First-principles data

We ran LAK on Ti2Al3 (R-3m) and found that its density of states within about 0.2 eV of the Fermi energy is 0.922 states/eV per atom.
When Pd5Pb3 (Pbam) is calculated with PET-OMat-S (machine-learned potential), the bulk modulus K is 73 GPa.
We ran DFT (PBEsol) on Fe5Ni (Cmmm) (-0.5% strain applied along the [100] axis) and found that its mean atomic volume is 10.8 A^3/atom.
We ran DFT (PBE) on ordered Sc0.8Al0.2N (C2/m) (+2% biaxial strain parallel to (010)) and found that its lattice parameter a is 10.61 angstrom, its b lattice parameter is 3.113 angstrom, its lattice parameter c is 7.846 angstrom, its ρ is 4.062 g/cc, its mean NN distance is 2.204 angstrom and its shortest Sc–X distance (X in the first shell) is 2.217 angstrom.
We ran MACE-MPA-0 (machine-learned potential) on NiCu3As2 (P-4m2) and found that its bulk modulus K is 109 GPa.
When WSSe (alloy, P63/mmc) is measured, the optical gap is 1.77 eV (1 layer, micro-photoluminescence peak). When WSSe (R3m) is calculated with rSCAN, the calculated lowest direct band-gap energy E_dir is 1.897 eV.
We ran SevenNet-0 (machine-learned potential) on ordered AlP0.75As0.25 (R-3m) and found that its lowest Γ-point phonon frequency excluding acoustic modes (imaginary reported as negative) is 102.4 cm^-1.
When Hf2Ge2PI (P4mm) (keeping the Hf2Si2PI lattice) is calculated with DFT (PBE), the bulk modulus K is 69 GPa.
We ran DFT-LDA on BaCaZr2O6 (Amm2) and found that its m_e* is 0.75 m0.
We ran GFN1-xTB (tight binding) on Ga3P2As (P3m1) (+0.8% biaxial strain in the (0001) plane) and found that its mean atomic volume is 23.2 A^3/atom.
When unstrained BaTiO3 (Pm-3m) is measured, the volume is 12.89 Å³/atom (diffraction). When cubic BaTiO3 (Pm-3m) (+2.4% biaxial strain in the (001) plane) is calculated with DFT (PBEsol), the mean atomic volume is 12.9 A^3/atom.
We ran r2SCAN meta-GGA on PbSiGe2 (P-4m2) and found that its mean atomic volume is 26.0 A^3/atom.
When LiLaZrTiO6 (P2/m) is calculated with DFT (PBE), the shear modulus (VRH average) is 93.44 GPa and the Hill Young's modulus E_H is 233.3 GPa.
When ZnHfF6 (Fm-3m) is calculated with DFT (PBEsol) (remark: doubtful: it includes the strain energy of another functional's geometry), the heat of formation is -3.20 eV atom⁻¹.
We ran PBE+D3 on ordered Ge0.5Si0.5O2 (P21) and found that its m_e* is 0.59 m0.
When AlTaO4 (Pbcn) (+1% biaxial strain parallel to (001)) is calculated with PW91, the calculated VBM–CBM gap is 3.33 eV.
We ran MACE-MPA-0 (machine-learned potential) on RuIrNiSi6 (Imm2) and found that its shear modulus (VRH average) is 22.88 GPa and its Hill Young's modulus E_H is 65.64 GPa.
When ordered Hf0.5Ti0.5Si (Pmc21) (-1% biaxial strain parallel to (001)) is calculated with PET-OMAD-S (machine-learned potential), the E_strain is 2.525 meV atom⁻¹ and the mean in-plane stress σ_∥ (positive = tensile) is -2.591 GPa.
We ran DFT (PBEsol) on cubic perovskite NaMoO3 (remark: doubtful) and found that its density of states within about 0.2 eV of the Fermi energy is 0.209 states/eV per atom and its relative energy vs. the R-3c polymorph is 7.23 meV atom⁻¹.
When Li2Mg4CoAu (R-3m) (-1.2% uniaxial strain along [0001]) is calculated with DFT (PBEsol), the mean atomic volume is 16.2 A^3/atom.
We ran r2SCAN meta-GGA on MgTiO3 (C2/m) (remark: doubtful) and found that its m_e* is 1.57 m0.
When NbAs2 (C2/m) is measured, the volume is 18.01 Å³/atom (295 K, diffraction). We ran PET-OMat-S (machine-learned potential) on NbAs2 (C2/m) and found that its mean atomic volume is 18.6 A^3/atom.
When purple plague (Al2Au) is calculated with EAM (force field) (remark: without LO-TO splitting), the top zone-centre optical mode is 191 cm^-1.
When GaAl3P2Sb2 (P-4m2) is calculated with SevenNet-l3i5 (machine-learned potential), the shear modulus (VRH average) is 28.36 GPa, the Hill Young's modulus E_H is 73.35 GPa, the single-crystal elastic constant C11 is 101.5 GPa, the single-crystal elastic constant C12 is 31.43 GPa, the single-crystal elastic constant C13 is 45.49 GPa and the single-crystal elastic constant C33 is 83.96 GPa.
We ran MACE-MPA-0 (machine-learned potential) on TiSiO4 (C2) and found that its mean atomic volume is 18.4 A^3/atom.
When ordered Hf0.25Ti0.75O2 (C222) ((100) in-plane biaxial strain of +3%, no out-of-plane cell relaxation) is calculated with GFN1-xTB (tight binding), the calculated lowest direct band-gap energy E_dir is 1.617 eV.
When K2AgBiSb2 (P-4m2) is calculated with PET-MAD-S 1.6 (machine-learned potential) (remark: doubtful: it relaxed to a cell whose proportions differ from the given one's by over 8%), the lowest Γ-point phonon frequency excluding acoustic modes (imaginary reported as negative) is 53.90 cm^-1.
When GdTaO4 (P2/c) (+1.5% biaxial strain parallel to (100)) is calculated with DFT (PBEsol), the maximum first-shell O–neighbour separation r_max is 1.996 angstrom and the out-of-plane strain ε_⊥ for the (100) orientation is -1.113 %.
When Ge2ZrSnO6 (R3m) (under 3 GPa) is calculated with DFT (PBEsol), the calculated VBM–CBM gap is 2.29 eV.
When unstrained Bi2Te2S (R-3m) is measured, the volume is 32.29 Å³/atom (diffraction). When Bi2Te2S (R-3m) (+0.8% biaxial strain parallel to (0001)) is calculated with PBE+D3(BJ), the mean atomic volume is 30.7 A^3/atom.
When PbBrI (P3m1) (+1.6% biaxial strain parallel to (0001)) is calculated with rev-vdW-DF2, the lowest Γ-point phonon frequency excluding acoustic modes (imaginary reported as negative) is 58.46 cm^-1.
We ran rev-vdW-DF2 on WVSe2Te2 (P-6m2) (on the lattice of WMoSe2Te2) and found that its mean NN distance is 2.624 angstrom and its average distance from the V site to its 6 nearest neighbors is 2.522 angstrom.